Simulation summary

We ran evGW0@r2SCAN on pyrite-type PtN2 and found that its theoretical widest gap near the Fermi level is 2.223 eV and its theoretical gap between filled and empty levels is 2.223 eV.
We ran HSE06 on a substitutional Ag impurity at the Cd site (Ag_Cd) in BaCaCdSb2 in Cmc2_1 (sublattice concentration 1/6) (remark: doubtful: the k-mesh, or the interpolation on it, may be too coarse) and found that its theoretical widest gap near the Fermi level is 0.664 eV.
We ran HSE06 on a substitutional Sn impurity at the In site (Sn_In) (site 4 of 6) in In6GaPAs6 in Imm2 (sublattice concentration 1/12) and found that its theoretical widest gap near the Fermi level is 0.268 eV and its theoretical gap between filled and empty levels is 0.000 eV.
When Cl substituting for S in CuHfNS in R-3m (1 in 8) is calculated with HSE06, the theoretical widest gap near the Fermi level is 1.526 eV and the theoretical gap between filled and empty levels is 0.000 eV.
We ran HSE06 on a substitutional Sn impurity at the Pb site (Sn_Pb) (8-fold site) in antiferroelectric PbZrO3 (sublattice concentration 1/8) and found that its theoretical widest gap near the Fermi level is 3.467 eV and its theoretical gap between filled and empty levels is 3.467 eV.
When a substitutional Mn impurity at the Co site (Mn_Co) (site 1 of 2) in tavorite-type LiCoSO4F (sublattice concentration 1/4) is calculated with HSE06, the theoretical widest gap near the Fermi level is 4.526 eV, the theoretical gap between filled and empty levels is 4.526 eV, the net spin moment of the cell is 14 μB and the largest spin moment on one atom is 4.428 μB.
Measurements on undoped MnBiVO5 (P-1) find a band gap of 1.8 eV (powder, diffuse reflectance). We ran r2SCAN+rVV10 on a substitutional Ag impurity at the Mn site (Ag_Mn) in MnBiVO5 in P1 (sublattice concentration 1/4) and found that its theoretical widest gap near the Fermi level is 1.008 eV and its theoretical gap between filled and empty levels is 1.008 eV.
We ran r2SCAN on a neutral native In interstitial (In_i) in InAl5As5Sb in Cm (36-atom supercell) and found that its theoretical widest gap near the Fermi level is 1.057 eV and its theoretical gap between filled and empty levels is 0.000 eV.
We ran evGW0@PBEsol on S substituting for O (next to 4 Al) in MgAl2O4 in Cmcm (6.25% S) and found that its theoretical widest gap near the Fermi level is 6.340 eV and its theoretical gap between filled and empty levels is 6.340 eV.
We ran DD-r2SCANH on a neutral vacancy on the Pd sublattice (V_Pd) in Cs2PdTe2 in Pbam (30-atom supercell) and found that its theoretical widest gap near the Fermi level is 0.747 eV and its theoretical gap between filled and empty levels is 0.437 eV.
When a neutral As-on-Al antisite defect (As_Al) in CaAl2As2 in R-3m (65-atom supercell) is calculated with r2SCAN, the theoretical widest gap near the Fermi level is 0.533 eV and the theoretical gap between filled and empty levels is 0.533 eV.
We ran HSE12 on a neutral vacancy on the W sublattice (V_W) in FrLiWO4 in I-4 (28-atom supercell) (remark: doubtful: the cell's symmetry or starting geometry may have kept it from a lower structure) and found that its theoretical widest gap near the Fermi level is 3.518 eV, its theoretical gap between filled and empty levels is 3.518 eV, its net spin moment of the cell is 6 μB and its largest spin moment on one atom is 1.307 μB.
We ran HSE06 on a neutral vacancy on the P sublattice (V_P) (site 2 of 6) in Ga2B2P3Sb in P1 (32-atom supercell) and found that its theoretical widest gap near the Fermi level is 0.225 eV and its theoretical gap between filled and empty levels is 0.000 eV.
When a substitutional In impurity at the Cd site (In_Cd) in LiCdBO3 in P-6 (sublattice concentration 1/6) is calculated with HSE06, the theoretical widest gap near the Fermi level is 3.400 eV and the theoretical gap between filled and empty levels is 0.000 eV.
When a substitutional Fe impurity at the Ga site (Fe_Ga) (site 3 of 3) in ordered In0.125Ga0.375Al0.5Se in P3m1 (sublattice concentration 1/9) is calculated with HSE06+D3(BJ) (remark: doubtful), the theoretical widest gap near the Fermi level is 1.151 eV.
We ran HISS on a neutral native Zr interstitial (Zr_i) in Ni2ZrSnO6 in R3 (40-atom supercell) (remark: not the ground state; doubtful) and found that its theoretical widest gap near the Fermi level is 1.533 eV.
In the lab, undoped CsGaS3 (P21/c) shows a band gap of 2.78 eV (powder, optical absorption edge). We ran DD-PBE0 on Sn substituting for Ga in CsGaS3 in P21/c (1 in 8) (remark: doubtful) and found that its theoretical widest gap near the Fermi level is 1.943 eV.
We ran HISS on a substitutional Mo impurity at the Ni site (Mo_Ni) in trirutile NiTa2O6 (sublattice concentration 1/4) and found that its theoretical widest gap near the Fermi level is 2.348 eV, its theoretical gap between filled and empty levels is 0.000 eV, its net spin moment of the cell is 8 μB and its largest spin moment on one atom is 1.953 μB.
Experimentally, undoped ZnS (sphalerite, F-43m) has a band gap of 3.7 eV (0 K). We ran HSE06 on a substitutional Au impurity at the Zn site (Au_Zn) in zinc-blende ZnS in F-43m (x_Au = 3.7%) (remark: doubtful: the cells may be in different spin or electronic states, so their differences needn't come from the stated change) and found that its theoretical widest gap near the Fermi level is 2.280 eV.
When a substitutional Sb impurity at the P site (Sb_P) (site 1 of 4) in Ga3Al2NP4 in Cm (sublattice concentration 1/12) is calculated with DD-r2SCANH, the theoretical widest gap near the Fermi level is 1.572 eV and the theoretical gap between filled and empty levels is 1.572 eV.
We ran SCAN0 on Ni2SiO4 spinel (remark: doubtful: the step to a band edge, which was taken from another method's bands, may not hold here) and found that its theoretical widest gap near the Fermi level is 6.389 eV and its theoretical gap between filled and empty levels is 6.389 eV.
We ran B1WC on a neutral vacancy on the Te sublattice (V_Te) (site 1 of 2) in Sb4Te2Se in C2/m (42-atom supercell) (remark: doubtful) and found that its theoretical widest gap near the Fermi level is 0.312 eV and its theoretical gap between filled and empty levels is 0.312 eV.
When beta-Y2Si2O7 in C2/m is calculated with HSE06, the theoretical widest gap near the Fermi level is 6.595 eV and the theoretical gap between filled and empty levels is 6.595 eV.
When MgCdZnO3 in P2/m is calculated with HSE06, the theoretical widest gap near the Fermi level is 2.115 eV and the theoretical gap between filled and empty levels is 2.115 eV.